Simulation summary

Crystal & Space group & System & Functional & Remark & Average volume per atom [A^3/atom] & lab value \\
\hline
CsCl-type AgZn & - & under biaxial strain of -2.25% in the (001) plane & PET-OMat-S (machine-learned potential) & - & 16.1 & unstrained AgZn (Pm-3m): volume = 15.72 Å³/atom (diffraction) \\
rock-salt InAs & - & under biaxial strain of -0.8% in the (111) plane & SCAN & - & 22.5 & unstrained InAs (F-43m): volume = 27.79 Å³/atom (diffraction) \\
Ir2NiCoAl4 & Cmmm & - & LDA & - & 12.2 & - \\
rock-salt CrN & Fm-3m & - & BLYP & not the ground state; doubtful & 9.4 & volume = 8.92 Å³/atom (diffraction) \\
AgIn & #156 & under biaxial strain of +2.4% in the (0001) plane & GGA-PBEsol & - & 20.7 & - \\
antiperovskite Cr$_3$GaN & - & - & RPBE & - & 11.4 & - \\
TaAs$_2$ & #180 & - & GGA-PBEsol & - & 16.4 & - \\
TiSi$_6$C$_7$ & #160 & under biaxial strain of +1.5% in the (0001) plane & MACE-MPA-0 (machine-learned potential) & - & 11.2 & - \\
Fe$_2$Co$_3$Ni$_3$ & #115 & under biaxial strain of -1% in the (001) plane & PET-OMat-S (machine-learned potential) & - & 10.9 & - \\
ecandrewsite (ZnTiO$_3$) & - & under biaxial strain of -2.4% in the (11$\bar{2}$0) plane & GGA-PBEsol & - & 10.0 & - \\
Sn4SSeTe2 & P2/m & - & GGA-PBE & - & 29.5 & - \\
LiSbSe$_2$ & #8 & under biaxial strain of +3% in the (001) plane & LDA & - & 23.3 & - \\
Si$_7$Ge$_3$Sn$_4$ & #160 & at 1.5 GPa & r²SCAN & - & 24.0 & - \\
CSi$_2$ & #164 & +1.5% [11$\bar{2}$0] uniaxial strain & MACE-MPA-0 (machine-learned potential) & - & 12.8 & - \\
Cs2SrV4O12 & P4/mmm & -3% uniaxial strain along [001] & r²SCAN & - & 18.4 & unstrained Cs2SrV4O12 (P4/mmm): volume = 18.41 Å³/atom (diffraction) \\
6H-ZnSe & - & +1.5% [1$\bar{1}$00] uniaxial strain & Stillinger-Weber (force field) & - & 22.9 & unstrained ZnSe (F-43m): volume = 22.76 Å³/atom (diffraction) \\